{"compound": "TeO2", "space_group": "No. 19", "method": "GGA-PBEsol", "remark": "doubtful", "E_form [eV atom⁻¹]": -1.11, "observed": "TeO2 (P41212): formation enthalpy = -77.58 kcal/mol (291 K)"}
{"compound": "MgZnO2", "space_group": "No. 156", "system": "(11-20) facet, film thickness 4.9 Å", "method": "HSE06@PBE", "calculated lowest direct bandgap [eV]": 3.866, "observed": "MgZnO2 (alloy, P63mc): band gap = 4.5 eV (film)"}